Calculated properties

PdNi3Ga3Al in R3, neutral Al vacancy, 32-atom cell
functional: DFT (r2SCAN)
average nearest-neighbor outward relaxation at the defect site: -0.017 Å
maximum displacement of a host atom from its unrelaxed position: 0.108 Å

(0001) Pt6Y2Si surface in No. 166, 17.3 Å thick layer
functional: AM05
remark: doubtful: it includes the strain energy of another functional's geometry
specific surface energy: 1.14 J/m2

(010) Ag2Au8Cr surface in No. 2, 9.8 Å thick layer
functional: DFT (r2SCAN)
remark: not the ground state; doubtful
D(E) averaged from about 0.2 eV below to about 0.2 eV above EF: 0.295 states/eV per atom

(100) Sn2Pb2SeTe3 surface in No. 12, 21.8 Å thick layer
functional: DFT (r2SCAN)
E_vac − E_CBM: 4.27 eV

copper(I) tetraiodomercurate(II) in No. 111
functional: DD-RSH-CAM
remark: doubtful
theoretical largest gap near EF: 2.054 eV
measured: Cu2HgI4 (I-42m): band gap = 1.96 eV (film, optical measurement)

Mn2PbO6 in No. 162
functional: PBEsol+DMFT
remark: not the ground state
maximum PM-phase persistent d-shell moment: 2.853 Bohr magnetons
largest instantaneous d-shell moment m_inst: 3.075 Bohr magnetons

RbIrPoO6 in P312, neutral Li interstitial, 27-atom cell
functional: DFT-PBEsol
total spin magnetic moment of the cell: 5 Bohr magnetons
largest on-site spin moment: 0.738 Bohr magnetons

Y2Ni2Se in R-3m, (11-20) surface, 7.8 Å film
functional: HISS
D(E) averaged from about 0.2 eV below to about 0.2 eV above EF: 0.356 states/eV per atom
electron spin polarization in an energy window around EF: 19.99 %
largest on-site spin moment: 0.837 Bohr magnetons

W3TaS7Se in No. 6, neutral W monovacancy (V_W) (next to 4 S and 2 Se), calculated in a cell of 24 atoms
functional: HSE06+D3(BJ)
D(E) averaged from about 0.4 eV below to about 0.4 eV above EF: 0.257 states/eV per atom

Zr2HfC3 in No. 139
functional: MS-PBEl
theoretical bandgap: 0.00 eV

Hf2S3Te, neutral Hf monovacancy (V_Hf) (4-fold site) in a sheet, 36-atom supercell, elemental reference states
functional: hybrid DFT (HSE06)
remark: doubtful: it includes the strain energy of another functional's geometry
formation enthalpy: 6.58 eV

NaH3O2 in No. 61, ultrathin sheet, layer count 2
functional: rVV10
remark: doubtful: two programs disagree under rVV10
theoretical bandgap: 3.97 eV

W3NbSe6Te2 in No. 6, neutral W monovacancy (V_W) (site 3 of 3), calculated in a cell of 24 atoms
functional: rVV10
D(E) averaged from about 0.4 eV below to about 0.4 eV above EF: 0.506 states/eV per atom

In4ScY3, thin (110)-oriented layer, ~10 Å thick, outermost In replaced by Ga
functional: hybrid DFT (HSE06)
work function: 3.48 eV

(110) CuPt3 surface in No. 123, 5.8 Å thick layer
functional: r2SCAN+SOC
theoretical bandgap: 0.00 eV

MgTl2ZnF6 in P4/mmm, In substituting for Tl, 25% In
functional: DD-PBE0
theoretical largest gap near EF: 4.982 eV
theoretical HOMO-LUMO gap: 4.982 eV